1. Ta2AlC MAX phase, (10-10) biaxial strain, ε = +2.4%: PET-OMAD-S (machine-learned potential) volume 15 Å³ per atom
2. BaMgN4 (C2, No. 5): PBEsol theoretical band-gap energy 0.0 eV
3. Ca3MgCu2 (P4/mmm, No. 123), (100) biaxial strain, ε = -0.5%: r2SCAN unit cell dimension c 11.83 Å, density 3.018 g/cm³, mean nearest-neighbour distance 3.122 Å, distance from calcium to the closest atom in its first coordination shell 3.040 Å, longest Ca bond length in the first coordination shell 3.079 Å
4. CaCo2SiGa (I4mm, No. 107): MACE-MPA-0 (machine-learned potential) G_Hill 45.15 GPa, isotropic Young's modulus in the Voigt–Reuss–Hill (VRH) scheme 115.1 GPa, c11 147.7 GPa, c12 50.98 GPa, c13 62.59 GPa, c33 118.3 GPa
5. ScTl2InCl6 (R3, No. 146): PBEsol electron band mass 1.30 m0
6. In3Ga2P5 (Imm2, No. 44): r2SCAN lowest q = 0 optical phonon frequency ν_opt (minus sign if imaginary) 62.25 cm-1, average lattice thermal conductivity at 300 K 38.19 W/(m·K), κ_l,avg (300 K, no isotope scattering) 39.04 W/(m·K)
7. GaAlSe3 (Cc, No. 9): r2SCAN volume 25 Å³ per atom
8. LuIn4GaN6 (C2/m, No. 12): PET-OMAD-S (machine-learned potential) G_Hill 95.79 GPa, isotropic Young's modulus in the Voigt–Reuss–Hill (VRH) scheme 243.9 GPa, Voigt-Reuss-Hill Poisson ratio ν_VRH 0.273, longitudinal wave speed c_L in a polycrystal 5.848 km s⁻¹, polycrystalline shear wave velocity 3.266 km s⁻¹, Debye temperature Θ_D from the average sound velocity 471.0 K
9. PbTi2SnO6 (R3m, No. 160): r2SCAN volume 13 Å³ per atom
10. SnTa2S4Se2 (C2/m, No. 12): r²SCAN+D3(BJ) density 6.514 g/cm³, mean nearest-neighbour distance 2.535 Å, cell parameter a 12.18 Å, cell length b 3.259 Å, unit cell dimension c 10.39 Å, β (conventional cell) 108.6 degrees
11. MgHfNi2 (Fm-3m, No. 225): r²SCAN+rVV10 enthalpy of formation -0.3 eV/atom
12. Na3TaSe4 (I-42m, No. 121): HSE06 electron band mass 0.97 m0
13. P-Ti3AlC, under uniaxial strain of +0.75% in the [110] direction: HSEsol mean density of states in a window of roughly ±0.2 eV centred on E_F 0.417 states/eV per atom, energy relative to the unstrained structure 0.688 meV/atom, uniaxial stress σ (positive in tension) 2.051 GPa
14. BaNiGe (Pnma): r2SCAN volume 26 Å³ per atom; vs observed: volume = 25.03 Å³/atom (293 K, diffraction)
15. Mn2RhB2 (Cmmm, No. 65): r2SCAN mean density of states in a window of roughly ±0.2 eV centred on E_F 0.370 states/eV per atom, DOS spin polarization near E_F 23.81 %, largest atomic spin magnetic moment 3.099 μ_B
16. CsIrSe2 (P6_3/mmc, No. 194): PET-MAD-S 1.6 (machine-learned potential) c44 25.51 GPa, Voigt-Reuss-Hill Poisson ratio ν_VRH 0.284, longitudinal wave speed c_L in a polycrystal 3.571 km s⁻¹, polycrystalline shear wave velocity 1.960 km s⁻¹, Debye temperature Θ_D from the average sound velocity 221.1 K
17. BaCu2Al (R-3m, No. 166), under uniaxial strain of +0.75% in the [0001] direction: r2SCAN (remark: without LO-TO splitting) top zone-centre optical mode 316 cm-1
18. Fr2Cs3RbH6 (Cm, No. 8): PET-MAD-S 1.6 (machine-learned potential) volume 32 Å³ per atom
19. YAu2Ga2 (I4/mmm, No. 139): r2SCAN mean density of states in a window of roughly ±0.2 eV centred on E_F 0.432 states/eV per atom, Drude plasma energy ħω_p averaged over directions 6.062 eV, Drude ħω_p (ab-plane component) 6.541 eV, intraband plasma energy for polarisation parallel to the c axis 4.965 eV, directionally averaged resistivity–mean free path product 11.41 10⁻¹⁶ Ω m², ρλ perpendicular to the c-axis 9.926 10⁻¹⁶ Ω m²
20. Sc2BiAsO6 (R3m, No. 160): optB88-vdW electron band mass 0.70 m0
21. Sc2C (R-3m, No. 166): BEEF-vdW volume 18 Å³ per atom
22. Hf2TiGeO8 (Cmm2): HSE03 theoretical smallest direct gap 3.499 eV
23. Pd3Cu5 (Cmmm, No. 65), under uniaxial strain of +1.6% in the [001] direction: r2SCAN (remark: without LO-TO splitting) top zone-centre optical mode 242 cm-1
24. Pb3SnS3Se (R3m, No. 160): HISS (remark: doubtful: the cell may not be fully relaxed) theoretical band-gap energy 0.7 eV